Simulation summary

As measured, undoped CuGaO2 (R-3m) has a band gap of 2.55 eV (powder, optical absorption). Calculations on Zr substituting for Cu in delafossite CuGaO2 [R-3m] (25% Zr) with HSE06 hybrid DFT (remark: doubtful: the cells may be in different spin or electronic states, so their differences needn't come from the stated change) yield a calculated largest E_g near the Fermi energy of 1.131 eV and a calculated E_LUMO − E_HOMO of 0.000 eV.
With DFT (PBEsol), we obtain for a neutral Nb vacancy (site 1 of 3) in Ti4Nb3 [P21/m] (28-atom cell) a DOS within ~0.4 eV of E_F of 1.510 states/eV per atom.
With PET-MAD-S 1.6 (machine-learned potential), we obtain for K3AgF4 [P63/mmc, #194] a volume per atom of 18 Å³/atom.
With WC, we obtain for Ta3Cr8Ga [P3m1, #156] a DOS within ~0.4 eV of E_F of 0.815 states/eV per atom.
Calculations on Cu2ZnSiS2Te2 [C2, #5] with evGW@r²SCAN yield a calculated largest E_g near the Fermi energy of 1.560 eV and a calculated E_LUMO − E_HOMO of 1.560 eV.
Calculations on Li_Pt in A15 Mo3Pt (site fraction 1/8) with r²SCAN+SOC yield a DOS within ~0.4 eV of E_F of 0.903 states/eV per atom.
Calculations on Rh_Cu in Cu2Al3 [P-3m1, #164] (site fraction 1/18) with r²SCAN+rVV10 yield a substitution energy E_sub of -2.7 eV.
Calculations on La3MnGa3Ge2 [P-62m, #189] with TASK (remark: not the ground state) yield a total magnetic moment per atom of 0.4 Bohr magnetons per atom.
With r2SCAN meta-GGA, we obtain for Al substituting for Hg in Cs2HgF5 [P4/mmm] (1 in 4) a DOS within ~0.4 eV of E_F of 0.316 states/eV per atom.
Calculations on AgAuCuSn [P3m1, #156] with rev-vdW-DF2 (remark: doubtful: it includes the strain energy of another functional's geometry) yield a formation enthalpy of 0.1 eV/atom.
Calculations on Ru2IrO6 (0001) [P-3m1, #164] (8.2 Å thick film) with DFT-LDA yield a DOS within ~0.2 eV of E_F of 0.370 states/eV per atom.
With DFT (PBEsol), we obtain for K2NaNbSe4 (1 0 0) [I-42m, #121] (15.9 Å thick film) (remark: doubtful: the cells may differ in a second way, such as a distortion that only some of them made, so their differences needn't come from the stated change) a VBM depth below vacuum of 5.6 eV.
With DFT (PBEsol), we obtain for B2 NiAl [Pm-3m, #221] a DOS within ~0.4 eV of E_F of 0.442 states/eV per atom.
With r2SCAN meta-GGA, we obtain for a two-dimensional (2D) nanosheet of Al2Se5 [C2/m, #12] (2-layer-thick film) a CBM depth below vacuum of 3.8 eV.
Calculations on Na4InBr5 [I4/m, #87] with DFT-LDA (remark: doubtful: it includes the strain energy of another functional's geometry) yield a formation enthalpy of -1.6 eV/atom.
With rVV10, we obtain for neutral Mo_Te in ordered W0.75Mo0.25Se1.5Te0.5 [Imm2, #44] (24-atom supercell, referenced to the pure elements) (remark: doubtful) a defect formation enthalpy ΔH_f of 3.9 eV.